MACE-MPA-0 (machine-learned potential) predicts that delafossite AuAlO₂ [No. 166] (initial structure: C2/m) has a volume of 12 Å³ per atom.
rVV10 predicts that Ge1 Sb2 Se4 [No. 166] has a density of states within about 0.2 eV of the Fermi level of 0.227 states/eV per atom and an energy relative to the I-4m2 structure of 108.5 meV/atom.
r²SCAN+D3(BJ) predicts that arsenic triiodide [No. 148] (+1% [11̄00] uniaxial strain) has an energy relative to the unstrained cell of 0.233 meV/atom and a uniaxial stress, positive in tension of 0.205 GPa.
SCAN predicts that ordered NbAs₀.₂₅P₀.₇₅ [No. 25] (-1% (001) biaxial strain) has a density of states within about 0.2 eV of the Fermi level of 0.135 states/eV per atom.
PBE predicts that Cr2 La1 O6 Y1 [No. 146] (+2% [0001] uniaxial strain) has a largest spin moment on one atom of 2.630 μB, an energy relative to the unstrained cell of 0.307 meV/atom and a uniaxial stress, positive in tension of 1.123 GPa.
rev-vdW-DF2 gives Sn1 Te4 W1 [No. 156] (4.5 GPa) a change in volume of -10.29 %.
LDA gives Hf1 N5 Nb2 Zr2 [No. 160] (remark: doubtful: it includes the strain energy of another functional's geometry) an energy of formation of -1.9 eV per atom.
In experiments on ReO3 (Pm-3m), the density is 7.38 g/cm³ (D0_9) and a = 3.734 Å (simple cubic). PBEsol predicts that cubic ReO3 [Pm-3m] (started as R-3c) has a density of 7.413 g/cm³, a mean distance to the nearest neighbour of 1.872 Å, a lattice constant a of 3.744 Å and a shortest distance from Re to another atom of 1.872 Å.
In experiments on ZnS (P63mc), the band gap is 3.83 eV (8H). HSE06@PBE predicts that 8H-zinc sulfide has a calculated band gap of 3.3 eV.
r2SCAN predicts that TaNb4C5 [C2/m] has a mean distance from the C site to its 6 nearest neighbours of 2.240 Å.
Experimentally, ZnGeP2 (I-42d) has a = 5.465, c = 10.771 Å (chalcopyrite) and a density of 4.17 g/cm³ (chalcopyrite). r2SCAN predicts that chalcopyrite zinc germanium phosphide has a lattice constant a of 5.444 Å, a lattice constant c of 10.73 Å, a density of 4.178 g/cm³, a mean distance to the nearest neighbour of 2.339 Å, a shortest distance from P to its first shell of neighbours of 2.332 Å and a longest distance from P to its first shell of neighbours of 2.360 Å.
PW91 gives Hf1 Mg1 O12 Sc6 [No. 5] a mean electron mass of 0.80 electron masses.
SCAN predicts that B20 manganese monogermanide (remark: doubtful: it includes the strain energy of another functional's geometry) has an energy of formation of -0.1 eV per atom.
LDA gives AuCuSn2 [Pnnm] (+2% uniaxial strain along [001], other dimensions held) a density of states within about 0.2 eV of the Fermi level of 0.314 states/eV per atom, an energy relative to the unstrained cell of 3.434 meV/atom and a uniaxial stress, positive in tension of 2.873 GPa.
Measurements on unstrained ZrV2 (Fd-3m) find a volume of 17.23 Å³/atom (diffraction). LDA predicts that C15 ZrV₂ [No. 227] (+1.2% (001) biaxial strain) has a volume of 16 Å³ per atom.
PBEsol predicts that Pb2SSe [R-3m] (remark: doubtful: it includes the strain energy of another functional's geometry) has an energy of formation of -0.6 eV per atom.
r2SCAN predicts that SrAl2TiO6 [R32] has a mean electron mass of 1.51 electron masses.
LDA gives a 2D sheet of cerium tritelluride (both in-plane lattice constants changed by +2%) a mean distance to the nearest neighbour of 3.155 Å, a height between the outermost atoms of 8.784 Å, a shortest distance from Te to its first shell of neighbours of 3.124 Å and a longest distance from Te to its first shell of neighbours of 3.245 Å.
r2SCAN gives N4 Nb1 Ti2 V1 [No. 12] (+1.6% (100) biaxial strain) a lattice constant a of 9.904 Å, a lattice constant b of 3.054 Å, a lattice constant c of 5.291 Å, a density of 6.235 g/cm³, a mean distance to the nearest neighbour of 2.078 Å and a shortest distance from Nb to its first shell of neighbours of 2.152 Å.
AM05 predicts that ordered Sn₀.₁₂₅Si₀.₈₇₅ [No. 215] ((001) biaxial strain, ε∥ = +1%, ε⊥ = 0) has a lowest optical phonon at the zone centre (negative if imaginary) of 94.27 cm⁻¹.
PBE predicts that a sheet of Sn2GeSe6 has a mean electron mass of 0.30 electron masses.
PET-OMat-S (machine-learned potential) gives HfW2ZrSi4 [Pm] a bulk modulus of 177 GPa.
Measurements on SiO2 (P3121) find an electronic permittivity of 2.4 (α-quartz), a refractive index of 1.55 (quartz, rounded) and a size of the birefringence of 0.009 (quartz, approximate value). PBEsol gives α-quartz SiO2 [P3121] a lowest optical phonon at the zone centre (negative if imaginary) of 120.6 cm⁻¹, a mean electronic relative permittivity of 2.480, a long-wavelength refractive index (mean over directions) of 1.575 and a birefringence (extraordinary less ordinary index) of 0.009.
PBEsol gives GeBi2Sb2S7 [P3m1] (remark: doubtful: it includes the strain energy of another functional's geometry) an energy of formation of -0.4 eV per atom.